Na2SnTeO6 (P21/c): theory against experiment

### Volume
| source | value | notes |
|---|---|---|
| the RPA on the volume (on PBEsol's orbitals) | 11.39 Å³/atom | calculated |
| r²SCAN+rVV10 | 11.3 Å³/atom | calculated |
| r²SCAN | 11.41 Å³/atom | calculated |
| HSE | 11.38 Å³/atom | calculated |
| measured | 11.35 Å³/atom | diffraction |